First-principles data

cadmium oxide (Fm$\bar{3}$m) | PBE+U | bulk modulus: 143 GPa; vs experiment: bulk modulus = 147 GPa (powder, high-pressure X-ray diffraction)
CdZnS$_2$ (P3m1) | PET-OMat-S (machine-learned potential) | volume: 23 Å³/atom
Al$_2$NP (P3m1) | DFT (PBE) | formation energy: -0.7 eV/atom
Ta$_2$NbMoC$_4$ (Cm), +2.4% (001) biaxial strain, out-of-plane dimension fixed | PET-OMAD-S (machine-learned potential) | energy relative to the unstrained cell: 25.66 meV/atom | mean in-plane stress, positive in tension: 14.90 GPa
B2 CoFe, -3% (001) biaxial strain, out-of-plane dimension fixed | EAM (force field) | energy relative to the unstrained cell: 26.71 meV/atom | mean in-plane stress, positive in tension: -13.35 GPa
Sr5OSe4 (I4/mmm) | MACE-MPA-0 (machine-learned potential) | lowest optical phonon at the zone centre (negative if imaginary): -132.9 cm⁻¹
Hf$_3$V$_3$Al$_6$C$_{10}$ (P$\bar{3}$m1) | AM05 | density of states within about 0.4 eV of the Fermi level: 0.230 states/eV per atom
β-tin Ge (I41/amd) | MACE-MPA-0 (machine-learned potential) | volume: 20 Å³/atom; vs experiment: Ge (Fd-3m): volume = 22.63 Å³/atom (diffraction)
CsRbSnCl$_6$ (F$\bar{4}$3m) | DFT (PBEsol) | mean electron effective mass: 0.51 m_e
CdInAlO$_4$ (Imma) | SevenNet-l3i5 (machine-learned potential) | lowest optical phonon at the zone centre (negative if imaginary): 99.43 cm⁻¹
Ge$_7$Si (P3m1) | MACE-MPA-0 (machine-learned potential) | bulk modulus: 76 GPa
HfNbSi4 (F222) | RPBE | volume: 16 Å³/atom